LiAg2F6 [No. 150] was studied in r2SCAN, where its max. atomic moment equals 0.45 μ_B, its spontaneous magnetization equals 0.00 T and its energy gain of the FM state over the most stable alternative spin configuration equals -16 meV per magnetic atom.

Mg6Ni4Mn5O20 [No. 5] was studied in r²SCAN+U (remark: the magnetic order is undecided), where its magnetization M equals 0.20 Bohr magnetons per atom.

the Mn6RhAl(011) surface [No. 38] was studied in r2SCAN, where its E_surf equals 1.64 J/m2.

Within r2SCAN, ZrFeSi [No. 189] (remark: the magnetic order is undecided) is found to have a max. atomic moment of 2.29 μ_B, a spontaneous magnetization of 0.13 T, an absolute spin polarisation at the Fermi level of 13 % and an energy gain of the FM state over the most stable alternative spin configuration of -90 meV per magnetic atom.

Within r2SCAN, Sc2InN3 [No. 139] is found to have a heat of formation of -1.42 eV per atom.

MnWO4 [I41md] was studied in r²SCAN+U (remark: not an altermagnet), where its current spin polarization P (maximized over direction) equals 0.00 %, its max. AM spin splitting equals 0.00 eV and its mean altermagnetic band splitting equals 0.000 eV.

Within r²SCAN+U, LaCo2AlO5 [No. 1] is found to have a heat of formation of -2.53 eV per atom.

MgCr(CO3)2 [No. 2] was studied in r²SCAN+U+rVV10, where its max. atomic moment equals 3.19 μ_B, its spontaneous magnetization equals 0.00 T and its energy gain of the FM state over the most stable alternative spin configuration equals -2 meV per magnetic atom.

Within r2SCAN, VNiC [P42/mmc] is found to have a heat of formation of -0.09 eV per atom.

Bi2PdB8N8 [No. 166] was studied in vdW-DF3-opt2, where its magnetization M equals 0.00 Bohr magnetons per atom.

Within HSE06, NiIn2Te4 [No. 164] is found to have a theoretical band gap Eg of 1.21 eV.

KBa2Be2(BC4O12)(CO3)2 [No. 5] was studied in HSE06, where its volume equals 12.7 Å³ per atom.

V3O7 [C2/c] was studied in r2SCAN, where its volume equals 11.6 Å³ per atom.

Within r²SCAN+rVV10, BiInSe2 [R-3m] is found to have a bulk modulus B of 40 GPa.

TiCu3P2 [P4/nmm] was studied in r²SCAN+rVV10, where its crystallographic density Dx equals 6.29 g/cm3, its E_hull (compound itself excluded from the hull) equals 58 meV per atom, its cohesive energy (E_coh) equals 4.52 eV per atom and its DOS at the Fermi level equals 0.31 per eV per atom.

Within r2SCAN, CsBeVS3 [No. 62] (remark: the magnetic order is undecided) is found to have a magnetization M of 0.33 Bohr magnetons per atom.

ZrWSe4 [No. 194] was studied in r²SCAN+rVV10, where its volume equals 24.9 Å³ per atom.

Within r²SCAN+U, Fe4O5 [No. 63] is found to have a bulk modulus B of 189 GPa. In experiments on it, the bulk modulus is 185.7 GPa (high-pressure Fe4O5, X-ray diffraction under compression).

Within r²SCAN+U, SrCo3(P2O7)2 [No. 14] is found to have a theoretical band gap Eg of 3.62 eV.

Within r²SCAN+rVV10, NiMnS2 [No. 58] is found to have a heat of formation of -0.78 eV per atom.

Within r²SCAN+U, MnVO3-I is found to have a crystallographic density Dx of 4.82 g/cm3 and an E_hull (compound itself excluded from the hull) of 12 meV per atom.

TaPt2B [No. 164] was studied in r2SCAN, where its crystallographic density Dx equals 18.19 g/cm3 and its DOS at the Fermi level equals 0.38 per eV per atom.

LaScSb [I4/mmm] (no spin) was studied in r²SCAN+rVV10, where its crystallographic density Dx equals 5.94 g/cm3, its cohesive energy (E_coh) equals 4.77 eV per atom and its DOS at the Fermi level equals 1.268 per eV per atom.

VPd2 [Pnma] (double counting: fixed, bands: pbesol, kelvin: 600) was studied in PBEsol+DMFT at 600 K with a fixed double counting, where its share of the density of states projected onto magnetic ions at the poorer gap edge in dynamical mean-field theory (0 if there is no gap or a wide band sets it) equals 0.00 %.

Within r²SCAN+rVV10, TaPd2Se4 [Pbam] is found to have a magnetization M of 0.00 Bohr magnetons per atom.

Within r2SCAN, Yb2MoN4 [No. 18] is found to have a volume of 12.7 Å³ per atom.

YCo2Cu2Al [No. 65] was studied in PBEsol, where its shear elastic modulus equals 64 GPa and its Young modulus equals 166 GPa.

Bi2Cr4V3Te6 [No. 164] was studied in r²SCAN+rVV10 (remark: the magnetic order is undecided), where its max. atomic moment equals 3.47 μ_B, its spontaneous magnetization equals 0.15 T, its absolute spin polarisation at the Fermi level equals 49 % and its energy gain of the FM state over the most stable alternative spin configuration equals -2 meV per magnetic atom.

Within r2SCAN, Ti2RuO6 [No. 31] is found to have a crystallographic density Dx of 5.17 g/cm3, an E_hull (compound itself excluded from the hull) of 21 meV per atom, a cohesive energy (E_coh) of 6.23 eV per atom and a DOS at the Fermi level of 0.16 per eV per atom.

Within r2SCAN, CuHfF2 [P2] is found to have a volume of 12.8 Å³ per atom.

The (11-22) surface of AgCdTeI [P3m1] was studied in r²SCAN+rVV10, where its E_surf equals 0.34 J/m2.

Al5BiP4 [P1] (no spin) was studied in r²SCAN+rVV10, where its heat of formation equals -0.52 eV per atom.